DFT results

Within r2SCAN+D3(BJ), C₈H₆N₂O₂Se₄ (space group P1̄) (+0.8% biaxial strain in the (100) plane) (remark: doubtful) is found to have a lattice constant a of 4.648 Å.
Within r2SCAN, Sc₂AsSb (space group P4/mmm) is found to have a lattice constant a of 4.028 Å, a lattice constant c of 5.704 Å, a density of 5.141 g/cm³ and a mean distance to the nearest neighbour of 2.849 Å.
Experimentally, ScOF (P21/c) has a = 5.167, b = 5.147, c = 5.248 Å (experimental cell quoted from Mater. Res. Bull. 14, on the paper's own axes). Within r2SCAN, monoclinic ScOF is found to have a lattice constant a of 5.184 Å, a lattice constant b of 5.159 Å, a lattice constant c of 5.252 Å, a density of 3.837 g/cm³, a mean distance to the nearest neighbour of 2.094 Å and a β of the conventional cell of 99.81 °.
Al₄CuAg₂Ir (space group P3m1) was studied in r2SCAN, where its lattice constant a equals 4.225 Å, its lattice constant c equals 8.124 Å, its density equals 7.661 g/cm³ and its mean distance to the nearest neighbour equals 2.548 Å.
Within r2SCAN, HfTiNi2Cu2In2 (space group I-4) is found to have a lattice constant a of 6.312 Å, a lattice constant c of 12.55 Å, a density of 9.308 g/cm³ and a mean distance to the nearest neighbour of 2.596 Å.
Within r2SCAN, Ge₂Sn₂STe₃ (space group P4/mmm) is found to have a lattice constant a of 4.272 Å, a lattice constant c of 12.17 Å, a density of 5.964 g/cm³ and a mean distance to the nearest neighbour of 2.953 Å.
In the lab, unstrained TiNiO3 (R-3) shows a = 5.03, c = 13.79 Å. In the lab, unstrained TiNiO3 (hexagonal, R-3) shows a density of 5 g/cm³ (298 K). Within HSE06, ilmenite TiNiO₃ (space group R3̄) (+2% uniaxial strain along [0001]) is found to have a lattice constant a of 5.004 Å, a lattice constant c of 14.07 Å, a density of 5.047 g/cm³, a mean distance to the nearest neighbour of 1.899 Å, a shortest distance from Ti to its first shell of neighbours of 1.857 Å and a longest distance from Ti to its first shell of neighbours of 2.102 Å.
Within r2SCAN+D3(BJ), TaW3S5Se3 (space group Cm) (-2% biaxial strain in the (100) plane) is found to have a lattice constant a of 25.86 Å, a lattice constant b of 3.195 Å, a lattice constant c of 5.533 Å, a density of 8.393 g/cm³, a mean distance to the nearest neighbour of 2.430 Å and a shortest distance from S to its first shell of neighbours of 2.393 Å.
As measured, unstrained WO3 (P21/c) has a density of 7.27 g/cm³ (X-ray density). As measured, unstrained WO3 (P6/mmm) has a = 7.298, c = 3.899 Å (powder, diffraction). Within HSE06, hexagonal WO₃ (space group P6/mmm) (+2% biaxial strain in the (11-20) plane) is found to have a lattice constant a of 7.469 Å, a lattice constant c of 3.866 Å, a density of 6.265 g/cm³, a mean distance to the nearest neighbour of 1.911 Å, a shortest distance from W to its first shell of neighbours of 1.888 Å and a longest distance from W to its first shell of neighbours of 1.933 Å.
Experimentally, C22H12S4 (P-1) has a = 5.929, b = 7.85, c = 18.07 Å (single crystal, 93.2 K, single-crystal X-ray diffraction, on the paper's own axes). C₂₂H₁₂S₄ (space group P1̄) (at 2 GPa) was studied in HSE06+D3, where its lattice constant a equals 5.745 Å, its lattice constant b equals 7.482 Å, its lattice constant c equals 17.83 Å, its density equals 1.776 g/cm³, its mean distance to the nearest neighbour equals 1.228 Å and its shortest distance from S to its first shell of neighbours equals 1.725 Å.
BaSb3 (space group P21/c) (-1.2% biaxial strain in the (001) plane) was studied in HSE06, where its lattice constant a equals 7.033 Å, its lattice constant b equals 8.146 Å, its lattice constant c equals 10.47 Å, its density equals 5.742 g/cm³, its mean distance to the nearest neighbour equals 3.002 Å and its shortest distance from Ba to its first shell of neighbours equals 3.560 Å.
Ge7Si (space group P-4m2) (-2.4% biaxial strain in the (001) plane) was studied in r2SCAN, where its lattice constant a equals 3.898 Å, its lattice constant c equals 11.44 Å, its density equals 5.126 g/cm³, its mean distance to the nearest neighbour equals 2.412 Å, its shortest distance from Si to its first shell of neighbours equals 2.390 Å and its longest distance from Si to its first shell of neighbours equals 2.390 Å.
Within PBEsol, Zn₂Eu₂SiGe (space group P6̄m2) is found to have a lattice constant a of 4.231 Å, a lattice constant c of 8.146 Å, a density of 7.041 g/cm³ and a mean distance to the nearest neighbour of 2.685 Å.
Li₃Pt₃Ca₅Sr (space group Cm) was studied in r2SCAN, where its lattice constant a equals 7.406 Å, its lattice constant b equals 12.84 Å, its lattice constant c equals 7.602 Å, its density equals 4.347 g/cm³, its mean distance to the nearest neighbour equals 2.766 Å and its β of the conventional cell equals 109.1 °.
Experimentally, unstrained Ca2FeO3Cl (P4/nmm) has a = 3.839, c = 13.673 Å. Within r2SCAN, Ca2FeO3Cl (space group P4/nmm) (-2% biaxial strain in the (001) plane) is found to have a lattice constant a of 3.759 Å, a lattice constant c of 14.08 Å, a density of 3.663 g/cm³, a mean distance to the nearest neighbour of 2.171 Å, a shortest distance from O to its first shell of neighbours of 1.896 Å and a longest distance from O to its first shell of neighbours of 1.911 Å.
Within PBEsol, Ta3NbFe4Co4Ga4 (space group P-43m) (+3% biaxial strain in the (111) plane) is found to have a lattice constant a of 5.940 Å, a density of 10.90 g/cm³, a mean distance to the nearest neighbour of 2.481 Å, a shortest distance from Ga to its first shell of neighbours of 2.474 Å, a longest distance from Ga to its first shell of neighbours of 2.608 Å and a strain normal to the (111) plane of -1.994 %.
Ru6In5P (space group Immm) was studied in r2SCAN, where its lattice constant a equals 4.444 Å, its lattice constant b equals 6.392 Å, its lattice constant c equals 13.31 Å, its density equals 10.64 g/cm³ and its mean distance to the nearest neighbour equals 2.615 Å.
Within HSE06, HfAgBaNaS₄ (space group P4̄2c) is found to have a lattice constant a of 7.068 Å, a lattice constant c of 8.317 Å, a density of 4.595 g/cm³ and a mean distance to the nearest neighbour of 2.570 Å.
Ni₂PdMoGe₂ (space group P4mm) was studied in r2SCAN, where its lattice constant a equals 3.609 Å, its lattice constant c equals 6.246 Å, its density equals 9.493 g/cm³, its mean distance to the nearest neighbour equals 2.424 Å, its shortest distance from Ge to its first shell of neighbours equals 2.376 Å and its longest distance from Ge to its first shell of neighbours equals 2.632 Å.
Within r2SCAN, Ni₂CoMoSi₅ (space group Imm2) is found to have a lattice constant a of 3.789 Å, a lattice constant b of 3.791 Å, a lattice constant c of 16.67 Å, a density of 5.723 g/cm³, a mean distance to the nearest neighbour of 2.314 Å and a shortest distance from Co to its first shell of neighbours of 2.294 Å.
TlYSeTe (space group P6̄m2) was studied in HSE06, where its lattice constant a equals 4.284 Å, its lattice constant c equals 16.04 Å, its density equals 6.511 g/cm³ and its mean distance to the nearest neighbour equals 3.068 Å.
CdAgY₂ (space group P4/mmm) (+2.4% biaxial strain in the (001) plane) was studied in r2SCAN, where its lattice constant a equals 3.750 Å, its lattice constant c equals 7.268 Å, its density equals 6.466 g/cm³, its mean distance to the nearest neighbour equals 3.196 Å, its shortest distance from Cd to its first shell of neighbours equals 3.253 Å and its longest distance from Cd to its first shell of neighbours equals 3.750 Å.
Ti2PtNiSi2 (space group R3m) was studied in r2SCAN, where its lattice constant a equals 4.040 Å, its lattice constant c equals 19.82 Å, its density equals 7.213 g/cm³, its mean distance to the nearest neighbour equals 2.426 Å, its shortest distance from Pt to its first shell of neighbours equals 2.504 Å and its longest distance from Pt to its first shell of neighbours equals 2.552 Å.
Within HSE06, LiLu2NbO6 (space group P21/c) is found to have a lattice constant a of 5.255 Å, a lattice constant b of 5.505 Å, a lattice constant c of 9.433 Å, a density of 7.751 g/cm³, a mean distance to the nearest neighbour of 2.021 Å and a β of the conventional cell of 121.0 °.
As measured, LiBC (P63/mmc) has a = 2.75, c = 7.058 Å (hexagonal layered, ordered B-C layers, x-ray diffraction). Within PBEsol, LiBC (space group P63/mmc) is found to have a lattice constant a of 2.740 Å, a lattice constant c of 6.949 Å, a density of 2.187 g/cm³ and a mean distance to the nearest neighbour of 1.838 Å.
BiGaInCoLa (space group P1̄) (Pmmm order) was studied in r2SCAN, where its lattice constant a equals 4.639 Å, its lattice constant b equals 5.090 Å, its lattice constant c equals 5.094 Å, its density equals 8.163 g/cm³ and its mean distance to the nearest neighbour equals 2.635 Å.
Within r2SCAN, TaNbSbO7F (space group Amm2) is found to have a lattice constant a of 3.823 Å, a lattice constant b of 6.446 Å, a lattice constant c of 10.72 Å, a density of 6.619 g/cm³ and a mean distance to the nearest neighbour of 1.961 Å.
Within r2SCAN, Zr27O49 (space group P3m1) is found to have a lattice constant a of 3.579 Å, a lattice constant c of 79.58 Å, a density of 6.108 g/cm³, a mean distance to the nearest neighbour of 2.177 Å, a shortest distance from O to its first shell of neighbours of 2.081 Å and a longest distance from O to its first shell of neighbours of 2.599 Å.
Within HSE06+D3, C₈H₁₂O₄ (space group P1̄) is found to have a lattice constant a of 5.669 Å, a lattice constant b of 5.981 Å, a lattice constant c of 6.242 Å, a density of 1.490 g/cm³ and a mean distance to the nearest neighbour of 1.118 Å.
Within r2SCAN, Zn₂Au₃Cu₃Ba₈ (space group Fmm2) (Fmm2 order with 100% unlike pairs) is found to have a lattice constant a of 9.297 Å, a lattice constant b of 9.316 Å, a lattice constant c of 25.11 Å, a density of 6.142 g/cm³ and a mean distance to the nearest neighbour of 3.008 Å.
Sr3Hg2P4 (space group C2/m) (+3% biaxial strain in the (010) plane) was studied in r2SCAN, where its lattice constant a equals 16.67 Å, its lattice constant b equals 4.316 Å, its lattice constant c equals 7.021 Å, its density equals 5.603 g/cm³, its mean distance to the nearest neighbour equals 2.719 Å and its shortest distance from P to its first shell of neighbours equals 2.248 Å.
Experimentally, unstrained Ru2Sr3O7 (Sr3Ti2O7 type, I4/mmm) has a = 3.89, c = 20.552 Å. Ru₂Sr₃O₇ (space group I4/mmm) (-1% biaxial strain in the (110) plane) was studied in r2SCAN, where its lattice constant a equals 3.936 Å, its lattice constant c equals 20.09 Å, its density equals 6.157 g/cm³, its mean distance to the nearest neighbour equals 2.108 Å, its shortest distance from Sr to its first shell of neighbours equals 2.407 Å and its longest distance from Sr to its first shell of neighbours equals 2.819 Å.